## MgZnSe<sub>2</sub> (No. 115)
GW (G₀W₀@PBE) results
computed energy band gap: 2.7 eV

## rutile-type ZrO<sub>2</sub>, -0.75% biaxial strain in the (001) plane
PET-OMat-S+D3(BJ) (machine-learned potential) results
mean atomic volume: 13 Å^3/atom
experiment: unstrained ZrO2 (P21/c): volume = 11.88 Å³/atom (diffraction)

## Ba2HfO4 (I4/mmm), at 4 GPa
HSE06@PBE results
computed energy band gap: 5.0 eV

## NiPtO4, sheet, +1% biaxial strain in its plane
PBEsol results
strain-induced change in total energy: 2.354 meV atom⁻¹
mean normal membrane stress (tension positive): 1.711 N/m

## Ga<sub>2</sub>PSb (No. 115)
B3LYP results
computed lowest direct band-gap energy E<sub>dir</sub>: 1.278 eV

## CoCu<sub>3</sub> (No. 194)
PBEsol results
net magnetic moment μ: 0.3 Bohr magnetons per atom

## InGa2Al5N8 (P-42m), -1.5% biaxial strain in the (001) plane
PET-OMat-S (machine-learned potential) results
strain-induced change in total energy: 4.393 meV atom⁻¹
⟨σ<sub>∥</sub>⟩ (tension positive): -4.091 GPa

## MgCd<sub>3</sub>S<sub>2</sub>Se<sub>2</sub> (No. 156)
GW (G₀W₀@PBEsol) results
computed energy band gap: 1.8 eV

## BaAl<sub>2</sub>TiO<sub>6</sub> (No. 123)
PBE results
ρ<sub>calc</sub>: 5.224 g/cm³
mean distance to the closest neighbouring atom: 2.005 Å
a: 3.772 Å
c-axis length: 7.489 Å
mean bond length between the Ti site and its 12 nearest neighbours: 2.525 Å

## MoFeNi (No. 156)
EAM (force field) results
mean atomic volume: 13 Å^3/atom

## SnSc<sub>2</sub>Te<sub>4</sub>, nanosheet
PET-MAD-S 1.6 (machine-learned potential) results
remark: without LO-TO splitting
highest-frequency Γ mode without LO–TO splitting: 243 cm⁻¹

## GeSiO4 (P2), -1.5% uniaxial strain along [001], other dimensions held
PBEsol results
minimum optical phonon frequency ω<sub>min</sub> at the Γ point (imaginary modes negative): 63.00 cm⁻¹
⟨ε<sub>∞</sub>⟩: 2.840
directionally averaged long-wavelength refractive index: 1.685

## cuprite Cu<sub>2</sub>O, +6.75% shear strain between [001] and [110]
PET-OMat-S (machine-learned potential) results
minimum optical phonon frequency ω<sub>min</sub> at the Γ point (imaginary modes negative): 56.18 cm⁻¹

## TaSiC<sub>2</sub> (No. 186), at 5 GPa
PBEsol results
mean atomic volume: 12 Å^3/atom

## Sc<sub>3</sub>BSn (No. 221), +2% uniaxial strain along [111]
PBE results
remark: without LO-TO splitting
highest-frequency Γ mode without LO–TO splitting: 466 cm⁻¹

## AuNi<sub>3</sub>In<sub>2</sub> (No. 187)
PBEsol results
ρ<sub>calc</sub>: 10.25 g/cm³
mean distance to the closest neighbouring atom: 2.568 Å
a: 5.117 Å
c-axis length: 4.307 Å
mean bond length between the Au site and its 9 nearest neighbours: 2.722 Å